Calculated properties

Crystal, Symmetry, System, Theory, Remark, Cell volume per atom [Å^3/atom], experiment
CaIn2Sb, No. 123, -, hybrid DFT (HSE06), -, 27.3, -
Pd4Cu3Sn2, C2/m, +2% biaxial strain in the (100) plane, HISS, -, 15.4, -
Ga7N3As3Sb, Imm2, +1% uniaxial strain along [100], DFT (r2SCAN), -, 18.1, -
BaCoGa6, No. 123, -, SG4, -, 18.6, -
Pt4CuAl3, No. 47, at 1.5 GPa, SG4, -, 13.8, -
LiSr2AgO4, No. 123, -, SevenNet-l3i5 (machine-learned potential), -, 14.4, -
TiMoS4, No. 187, (0001) in-plane biaxial strain of +1%, r2SCAN+D3(BJ), -, 18.7, -
VPdPt, Fddd, -, PET-OMat-S (machine-learned potential), -, 14.6, -
Fr2TeCl6, No. 225, (110) in-plane biaxial strain of +0.8%, PET-MAD-S 1.6 (machine-learned potential), -, 31.9, -
Ca2UAs2O10, No. 12, -, PBEsol+U, -, 13.8, -
Fe6C3N2, No. 166, at 6 GPa, DFT-PBEsol, -, 8.7, -
CsNa3S2, P-4m2, -, DFT-PBEsol, -, 28.6, -
trimanganese silicide, No. 194, uud state, DFT (LDA), doubtful, 10.4, Mn3Si (Fm-3m): volume = 11.67 Å³/atom (diffraction)
Zr3AlP, No. 63, -, DFT-PBEsol, -, 20.0, -
Co2AlSn, No. 123, P4/mmm atomic arrangement with 33% mixed pairs, PET-OMat-S (machine-learned potential), -, 13.6, -
CoCu3Al8, No. 21, -, MACE-MPA-0 (machine-learned potential), -, 14.6, -
AcCd2BiO6, R3, -, hybrid DFT (HSE06), -, 15.2, -
VPb2, P6222, -, DFT-PBEsol, not the ground state, 22.1, -
NOBr, Pnma, -, vdW-DF3-opt2, -, 19.6, -
Ca3Sn2GeF18, R32, -, DFT (r2SCAN), -, 14.6, -
TlBiF6, R-3, -, TM, -, 15.4, -
ordered Sn0.25Ge0.75, No. 160, -, PET-OMAD-S (machine-learned potential), -, 25.7, -
SrLa2ZrO6, No. 148, -, DFT-PBEsol, -, 15.8, -
Sn2HfBr8, C2/m, -, rev-vdW-DF2, -, 33.8, -
ordered AlGaS2.5Se0.5, No. 5, (001) in-plane biaxial strain of -1.5%, SevenNet-l3i5 (machine-learned potential), -, 18.3, -
RhIrNi2Al4, No. 25, -, MACE-MPA-0 (machine-learned potential), -, 12.9, -
C4H4TlI3N2, No. 2, -, HSE06+D3(BJ), -, 20.0, -
TaCrW2C3, No. 160, at 12 GPa, DFT-PBEsol, -, 10.4, -
Ca2TaCo4Si3, No. 115, -, hybrid DFT (HSE06), -, 15.2, -
ordered Hf0.5Ti2.5C2, No. 156, at 12 GPa, hybrid DFT (HSE06), -, 11.8, -
Pd2PtNi3, No. 166, -, MACE-MPA-0 (machine-learned potential), -, 13.4, -
SnPbGe2, No. 31, -, SevenNet-0 (machine-learned potential), -, 31.9, -